| crystal | space group | system | measured | functional | remark | highest Γ-point phonon frequency [cm⁻¹] |
|---|---|---|---|---|---|---|
| omega-Ti | - | (10-10)-plane biaxial strain: +3% | - | GFN1-xTB (tight binding) | without LO-TO splitting | 280 |
| ordered AlAs0.5Sb0.5 | P-4m2, No. 115 | at the lattice parameters of Ga2AsSb | - | DFT-PBEsol | without LO-TO splitting | 361 |
| Na2SnBr3I3 | Fmm2, No. 42 | - | - | PET-MAD-S 1.6 (machine-learned potential) | without LO-TO splitting | 208 |
| ZrSSe | - | isolated sheet, strained +1% along both in-plane axes | - | DFT (LDA) | without LO-TO splitting | 319 |
| Al2NP | P-4m2 | +2.4% biaxial strain in the (110) plane | - | PET-OMAD-S (machine-learned potential) | without LO-TO splitting | 507 |
| HgCl | I4/mmm, No. 139 | at the lattice parameters of HgBr | unstrained HgCl (I4/mmm): highest zone-centre phonon = 279 cm⁻¹ (Raman and infrared spectroscopy) | r2SCAN+D3(BJ) | without LO-TO splitting | 263 |
| InGa2ScN4 | P3m1, No. 156 | - | - | DFT-PBEsol | without LO-TO splitting | 678 |
| InSe | R3m, No. 160 | - | highest zone-centre phonon = 227 cm⁻¹ (gamma (layered), Raman) | PBE+D3 | without LO-TO splitting | 226 |